When unstrained GaP (F-43m) is measured, a = 5.45 Å (300 K). When unstrained GaP (zincblende, F-43m) is measured, the density is 4.13 g/cm³ (300 K). DFT (PBEsol) predicts that zinc blende GaP (F-43m) (-3% biaxial strain in the (111) plane) has a lattice constant a of 5.356 angstrom, a density of 4.360 g/cc, an average nearest-neighbor distance of 2.311 angstrom, a minimum first-shell distance around Ga of 2.311 angstrom, a maximum first-shell bond length around gallium of 2.345 angstrom and a strain perpendicular to the (111) plane of 1.378 %.

As measured, NbPd3 (I4/mmm) has a = 3.895, c = 7.913 Å (D022). DFT (PBEsol) predicts that D022 NbPd3 has a lattice constant a of 3.876 angstrom, a lattice constant c of 7.961 angstrom, a density of 11.45 g/cc and an average nearest-neighbor distance of 2.741 angstrom.

DFT (PBEsol) predicts that trigonal ScInAlN3 (P3m1) (+2% uniaxial strain along [0001]) has a lattice constant a of 3.108 angstrom, a lattice constant c of 7.753 angstrom, a density of 5.856 g/cc, an average nearest-neighbor distance of 2.177 angstrom, a minimum first-shell distance around In of 2.282 angstrom and a maximum first-shell bond length around indium of 2.317 angstrom.

DFT (PBEsol) gives CuAu-type InGaP2 (-2% biaxial strain in the (001) plane) a lattice constant a of 3.911 angstrom, a lattice constant c of 5.802 angstrom, a density of 4.611 g/cc, an average nearest-neighbor distance of 2.400 angstrom, a minimum first-shell distance around In of 2.510 angstrom and a maximum first-shell bond length around indium of 2.510 angstrom.

As measured, Sn (I41/amd) has a = 5.82, c = 3.18 Å (tetragonal, 293 K) and a density of 7.304 g/cm³ (white, 293.15 K). DFT (PBEsol) gives beta-Sn (I41/amd) a lattice constant a of 5.828 angstrom, a lattice constant c of 3.162 angstrom, a density of 7.340 g/cc and an average nearest-neighbor distance of 3.019 angstrom.

Measurements on ScAg4 (I4/m) find a = 6.574, c = 4.069 Å (MoNi4 type (D1a), powder). DFT (PBEsol) gives tetragonal ScAg4 (I4/m) a lattice constant a of 6.524 angstrom, a lattice constant c of 4.035 angstrom, a density of 9.212 g/cc and an average nearest-neighbor distance of 2.881 angstrom.

In the lab, unstrained Hf2Ge (I4/mcm) shows a = 6.596, c = 5.291 Å (polycrystal, X-ray powder diffraction). DFT (PBEsol) predicts that tetragonal Hf2Ge (I4/mcm) (+0.75% biaxial strain in the (001) plane) has a lattice constant a of 6.594 angstrom, a lattice constant c of 5.239 angstrom, a density of 12.53 g/cc, an average nearest-neighbor distance of 2.750 angstrom, a minimum first-shell distance around Hf of 2.816 angstrom and a maximum first-shell bond length around hafnium of 3.525 angstrom.

In the lab, SiO2 (Cc) shows a = 18.54, b = 4.99, c = 23.83 Å (X-ray diffraction, on the paper's own axes). In the lab, SiO2 (low tridymite (monoclinic), Cc) at ambient pressure shows a density of 2.27 g/cm³ (293 K). DFT (r2SCAN) gives monoclinic SiO2 (Cc) (at 6 GPa) a lattice constant a of 4.860 angstrom, a b of 7.933 angstrom, a lattice constant c of 7.816 angstrom, a density of 2.662 g/cc, an average nearest-neighbor distance of 1.599 angstrom and a minimum first-shell distance around O of 1.591 angstrom.